- B2 YRh [Pm-3m]: DFT (LDA) volume per atom 18.9 Å³ per atom; vs experiment: volume 19.77 Å³/atom (diffraction)
- Al3PAs2 [P3m1]: DFT (r2SCAN) CBM effective mass 0.32 m_0